Computed values

- HfMgLu₂O₆ (#14): HSE06 hybrid DFT computed minimum direct energy gap 6.74 eV
- ZrGe₂O₆ (#162): HSE06 hybrid DFT computed minimum direct energy gap 5.50 eV, computed band gap with SOC 5.32 eV
- Al₂PdF₈ (#12): HSE06 hybrid DFT computed minimum direct energy gap 3.93 eV
- InCd₂LiTe₄ (#82): HSE06+D3 computed minimum direct energy gap 1.98 eV, computed band gap with SOC 1.68 eV, ρ_calc 5.56 g cm⁻³, E_hull (compound itself excluded from the hull) -1 meV per atom
- Ag₃S₄O₁₆ (#122): HSE06 hybrid DFT computed minimum direct energy gap 1.13 eV
- Ba₃Si₆O₉N₄ (#143): HSE06 hybrid DFT computed minimum direct energy gap 6.33 eV, computed band gap with SOC 6.05 eV
- AcPS (Pnma): HSE06 hybrid DFT computed minimum direct energy gap 1.27 eV, computed band gap with SOC 0.88 eV
- TiMg₆O₈ (#12): HSE06 hybrid DFT computed minimum direct energy gap 4.63 eV, ρ_calc 3.61 g cm⁻³, E_hull (compound itself excluded from the hull) 28 meV per atom
- BaTmCuS3 (P21/m): HSE06 hybrid DFT (remark: 4f levels left out) computed minimum direct energy gap 1.69 eV, computed band gap with SOC 1.68 eV
- Bi₂Te₃ (#62): r²SCAN+D4 computed minimum direct energy gap 0.86 eV [measured: Bi2Te3 (R-3m): smallest direct gap 0.18 eV]
- MnLiO₄ (#63): HSE06 hybrid DFT computed minimum direct energy gap 2.64 eV
- Cs₁₀Si₄Te₃ (#160): r2SCAN meta-GGA computed minimum direct energy gap 1.69 eV
- SnPt₃Rb₂Te₆ (#166): HSE06 hybrid DFT computed minimum direct energy gap 0.20 eV, computed band gap with SOC 0.25 eV
- chalcopyrite CuBSe2 (I-42d): r²SCANh computed minimum direct energy gap 2.30 eV, ρ_calc 5.72 g cm⁻³, E_hull (compound itself excluded from the hull) 3 meV per atom
- AlBaLiAs₂ (#70): HSE06 hybrid DFT computed minimum direct energy gap 1.29 eV, computed band gap with SOC 1.17 eV
- Ba2SF2 (P-3m1): HSE06 hybrid DFT computed minimum direct energy gap 4.61 eV, computed band gap with SOC 4.40 eV
- BiRuNb (#216): HSEsol computed minimum direct energy gap 2.24 eV, computed band gap with SOC 0.99 eV, ρ_calc 11.29 g cm⁻³, E_hull (compound itself excluded from the hull) -1 meV per atom
- BaSc2Te4 (P2/m): HSE06 hybrid DFT computed minimum direct energy gap 0.94 eV
- Mg2ZnP3H3 (C2): HSE06 hybrid DFT computed minimum direct energy gap 2.60 eV, ρ_calc 2.21 g cm⁻³, E_hull (compound itself excluded from the hull) 46 meV per atom
- BiAgOS (#129): HSE06 hybrid DFT computed minimum direct energy gap 1.70 eV
- HfBa₂GeO₆ (#225): HSE06 hybrid DFT computed minimum direct energy gap 5.97 eV, computed band gap with SOC 5.91 eV, ρ_calc 7.93 g cm⁻³, E_hull (compound itself excluded from the hull) 72 meV per atom
- InGaTe3 (Cc): HSE06 hybrid DFT computed minimum direct energy gap 1.50 eV, computed band gap with SOC 1.30 eV, ρ_calc 5.40 g cm⁻³, E_hull (compound itself excluded from the hull) 2 meV per atom
- K3GaWN4 (Pnna): HSE06 hybrid DFT computed minimum direct energy gap 2.97 eV
- AgAlO2 (Pna21): HSE06 hybrid DFT computed minimum direct energy gap 2.64 eV
- InAl4Sb5 (Imm2): HSE06 hybrid DFT computed minimum direct energy gap 1.68 eV, computed band gap with SOC 1.40 eV
- Al₅La₃O₁₂ (#230): HSE06 hybrid DFT computed minimum direct energy gap 5.20 eV
- AgC₁₂As₄N₁₂F₃₁ (#1): HSE06+D3 computed minimum direct energy gap 3.87 eV, ρ_calc 2.47 g cm⁻³
- Y₈O₁₂F₂ (#12): HSE06 hybrid DFT computed minimum direct energy gap 6.05 eV
- HfIn₂Te₄ (#164): HSE06 hybrid DFT computed minimum direct energy gap 1.10 eV, computed band gap with SOC 0.20 eV
- SnPbSb₂Te₂ (#156): HSE06 hybrid DFT computed minimum direct energy gap 0.54 eV
- AlCuCl₄ (#61): HSE06+D3 computed minimum direct energy gap 4.60 eV, ρ_calc 2.71 g cm⁻³, E_hull (compound itself excluded from the hull) 7 meV per atom [measured: AlCuCl4 (P-42c): optical gap 4.3 eV (powder, diffuse reflectance edge)]
- 8H-SiC (#186): r2SCAN meta-GGA computed minimum direct energy gap 3.85 eV [measured: SiC (3C, F-43m): smallest direct gap 6.0 eV (298 K)]